| compound | space group | system | theory | remark | result | expt. |
|---|---|---|---|---|---|---|
| monoclinic GaIn3TeSe3 | Pm | - | optB88-vdW | - | E_f -0.4 eV atom⁻¹ | - |
| rhombohedral BiTlLi2Br6 | R-3 | - | PET-OMat-S (machine-learned potential) | - | minimum optical phonon frequency ω_min at the Γ point (imaginary modes negative) 28.06 cm-1 | - |
| monoclinic Al4N3P | Pm | - | r²SCAN0 | - | cell volume per atom 12 Å³/atom | - |
| tetragonal AgNiCaSi2 | I-4m2 | same cell size and shape as CaNiCuSi2 | MS-B86bl | - | electronic DOS in a window of about ±0.2 eV centered on the Fermi energy 0.485 states/eV per atom | - |
| monoclinic Ag2CuBa3O6 | C2/m | - | DFT (PBEsol) | - | electronic DOS in a window of about ±0.4 eV centered on the Fermi energy 0.292 states/eV per atom; Hill-averaged shear modulus G_H 52.05 GPa; Hill-averaged Young's modulus 133.2 GPa; highest zone-center phonon frequency of the computed cell 478.9 cm-1; ΔH_mix relative to BaCuO2 (P4/mmm) and BaAgO2 (P4/mmm) -6.639 meV per atom; polycrystalline Poisson's ratio ν (Hill average) 0.280 | - |
| η-Sn4Au | Ccce | - | PET-OMat-S (machine-learned potential) | - | cell volume per atom 26 Å³/atom | Sn4Au (Aea2): volume 24.84 Å³/atom (diffraction) |
| LiLa2AuO2Te2 | P-4m2 | - | r²SCAN0 | - | theoretical bandgap 2.9 eV | - |
| hexagonal AlIrY | P-62m | - | HSEsol | - | electronic DOS in a window of about ±0.2 eV centered on the Fermi energy 0.514 states/eV per atom | - |
| β-silicon nitride | P63/m | - | PET-OMat-S (machine-learned potential) | without LO-TO splitting | top zone-centre optical mode 1029 cm-1 | highest zone-centre phonon 1047 cm⁻¹ (Raman) |
| trigonal dicesium plutonium hexachloride | P-3m1 | - | SCAN+rVV10 | - | largest atomic spin magnetic moment 4.245 μ_B | - |
| tetragonal PtYP2 | I-4m2 | - | HSE06 hybrid DFT | - | E_f -1.2 eV atom⁻¹ | - |
| tetragonal Al4Ir6VTa | I4/mmm | ε = +2.4% along [001], all other strain components zero | DFT-LDA | - | theoretical bandgap 0.0 eV | - |
| tetragonal ZnBeGe2N4 | I-4 | at a pressure of 3 GPa | DFT (PBEsol) | - | cell volume per atom 10 Å³/atom | - |
| InGa3P2Sb2 | P3m1 | -1.5% biaxial strain in the (0001) plane | PET-OMat-S (machine-learned potential) | - | minimum optical phonon frequency ω_min at the Γ point (imaginary modes negative) 32.83 cm-1 | - |
| cubic SrBaGe | F-43m | - | TASK | - | theoretical bandgap 0.8 eV | - |
| MnAgZnIn | P4mm | -2.25% uniaxial strain along [110], other dimensions held | PBEsol+DMFT | - | largest lasting magnetic moment of any d shell in the paramagnetic regime 3.232 μ_B; maximum equal-time d-shell moment 3.421 μ_B | - |